compound; symmetry; system; theory; volume [A^3/atom]; lab value
Ga3Sb2As; Imm2, orthorhombic; -; GGA-PBEsol; 26.5; -
MgMnSeTe; Pmm2, orthorhombic; -; GGA-PBEsol; 27.7; -
CaSO4 (anhydrous calcium sulfate); F-43m, cubic; -1% uniaxial deformation along [111]; RPBE; 26.5; unstrained CaSO4 (Cmcm): volume 12.73 Å³/atom (diffraction)
copper cobaltite spinel; -; -; PET-OMat-S (machine-learned potential); 9.5; -
Be-Cu-Al compound Be4CuAl; F-43m, cubic; biaxially strained by -3% in the (110) plane; CHGNet 0.3.0 (machine-learned potential); 9.4; -
Cd2Zn6S7Se; P3m1, trigonal; biaxially strained by -0.8% in the (0001) plane; PET-OMAD-S (machine-learned potential); 20.7; -
Pb3SeTe2; P-6m2, hexagonal; -; GGA-PBE; 33.7; -
CdO; Fm-3m; -; GGA-PBE; 13.5; volume 12.94 Å³/atom (diffraction)
Mg5CuO6 (magnesium copper oxide); P2/m, monoclinic; -; GGA-PBE; 9.6; -
TiO2; P42/nmc; -; r²SCAN; 9.8; TiO2 (P42/mnm): volume 10.40 Å³/atom (diffraction)
AlSc2GaN4; C2/m; -; GGA-PBEsol; 10.0; -
A15 Mo3Ga; Pm-3n; +2% biaxial strain in the (001) plane; GGA-PBE; 15.8; unstrained Mo3Ga (Pm-3n): volume 15.06 Å³/atom (40 K, diffraction)
Ca-Ni-Cu-Sn compound Ca3Ni3Cu5Sn4; P63mc, hexagonal; -; GGA-PBE; 18.3; -
YBaCuRuO5; P4mm, tetragonal; -; PET-OMat-S (machine-learned potential); 13.3; -
ordered Sn0.5Si0.5O2; Cmmm, orthorhombic; -; CHGNet 0.3.0+D3(BJ) (machine-learned potential); 10.0; -
ordered Al0.25Ga0.75P; P-43m, cubic; biaxially strained by -3% in the (001) plane; PBE+D3(BJ); 19.9; -